DFT-PBEsol gives Ge4Ni7PdSi4 (space group Pm) ((001) biaxial strain, ε∥ = +2.25%, ε⊥ = 0) a density of states within about 0.4 eV of the Fermi level of 0.347 states/eV per atom.

PBE+D3(BJ) gives MoTe4W (space group Pm) ((001) plane strained biaxially by -2%) a density of states within about 0.4 eV of the Fermi level of 0.314 states/eV per atom, an energy relative to the unstrained cell of 8.262 meV/atom and a mean in-plane stress, positive in tension of -2.776 GPa.

DFT-PBEsol gives O8RuTa3 (space group R-3) (remark: doubtful: the average over energy may be far from the value at the Fermi level itself, and can even change the other way) a density of states within about 0.4 eV of the Fermi level of 0.451 states/eV per atom.

DFT-PBE predicts that VN (space group P63/mmc) has a density of states within about 0.4 eV of the Fermi level of 0.491 states/eV per atom.

PW91 predicts that HfTi3Si4 (space group Pm) (Pm order with 30% unlike pairs) has a density of states within about 0.4 eV of the Fermi level of 0.381 states/eV per atom.

rSCAN gives GePt2SiTi2 (space group Pmn2_1) (remark: doubtful: the average over energy may be far from the value at the Fermi level itself, and can even change the other way) a density of states within about 0.4 eV of the Fermi level of 0.393 states/eV per atom.

AM05 predicts that C14 Fe2Sc (space group P6_3/mmc) (ferromagnetic) has a density of states within about 0.4 eV of the Fermi level of 0.935 states/eV per atom, a spin polarisation near the Fermi level of 5.29 % and a largest spin moment on one atom of 1.526 μB.

DFT-PBEsol predicts that Nb3O8Ta (space group Cmmm) (same cell size and shape as Nb3VO8) has a density of states within about 0.4 eV of the Fermi level of 0.467 states/eV per atom.

PBE+D3(BJ) gives NbMo3S8 (space group P-6m2) a density of states within about 0.4 eV of the Fermi level of 0.189 states/eV per atom.

DFT-PBE gives WO2 (tungsten dioxide) (space group P2_1/c) a density of states within about 0.4 eV of the Fermi level of 0.236 states/eV per atom.

DFT-PBE predicts that Cr2CuSe4 (space group Fd-3m) (+1.6% strain along [001], no Poisson relaxation) has a density of states within about 0.4 eV of the Fermi level of 0.335 states/eV per atom, a spin polarisation near the Fermi level of 61.91 % and a largest spin moment on one atom of 3.000 μB. In the lab, unstrained Cr2CuSe4 (Fd-3m) shows an ordered moment of 2.64 μB (single crystal, for Cr, polarized neutron diffraction).

DFT (LDA) gives Al7Ge2Si7 (space group P3m1) a density of states within about 0.4 eV of the Fermi level of 0.317 states/eV per atom.

DFT (r2SCAN) gives O3ReS6W2 (space group Cmmm) a density of states within about 0.4 eV of the Fermi level of 0.327 states/eV per atom.

WC gives Pt7Si4 (space group Imm2) (+1% biaxial strain in the (100) plane, other dimensions held) a density of states within about 0.4 eV of the Fermi level of 0.331 states/eV per atom.

DFT-PBE predicts that F3Pd4S5 (space group Imm2) (pressure: 9 GPa) has a density of states within about 0.4 eV of the Fermi level of 0.598 states/eV per atom.

DFT-PBEsol predicts that Pt3Ni5Si4 (space group P3m1) (+2.25% biaxial strain in the (10-10) plane) has a density of states within about 0.4 eV of the Fermi level of 0.415 states/eV per atom, an energy relative to the unstrained cell of 6.916 meV/atom and a mean in-plane stress, positive in tension of 4.306 GPa.

DFT (LDA) predicts that AsClFeZn (space group Cm) (remark: doubtful) has a density of states within about 0.4 eV of the Fermi level of 0.929 states/eV per atom.

LAK predicts that Co15Al4 (space group P4/mmm) has a density of states within about 0.4 eV of the Fermi level of 0.535 states/eV per atom, a spin polarisation near the Fermi level of -46.76 % and a largest spin moment on one atom of 1.953 μB.

DFT-PBEsol predicts that C12GeSn (space group R3m) has a density of states within about 0.4 eV of the Fermi level of 0.104 states/eV per atom.

rVV10 predicts that NbSe8W3 (space group P-6m2) ((0001) biaxial strain, ε∥ = +3%, ε⊥ = 0) has a density of states within about 0.4 eV of the Fermi level of 0.245 states/eV per atom, an energy relative to the unstrained cell of 23.47 meV/atom and a mean in-plane stress, positive in tension of 5.414 GPa.

rSCAN predicts that Au (gold) has a density of states within about 0.4 eV of the Fermi level of 0.265 states/eV per atom.

DFT (LDA) predicts that Co6Cu (space group Cmcm) has a density of states within about 0.4 eV of the Fermi level of 1.137 states/eV per atom, a spin polarisation near the Fermi level of -61.58 % and a largest spin moment on one atom of 1.579 μB.

PBE+D3(BJ) predicts that Hf4SSe6Te (space group P3m1) (+3% strain along [1-100], no Poisson relaxation) (remark: doubtful) has a density of states within about 0.4 eV of the Fermi level of 0.123 states/eV per atom.

DFT-PBEsol gives GeMo2Si7W2 (space group P4mm) a density of states within about 0.4 eV of the Fermi level of 0.129 states/eV per atom.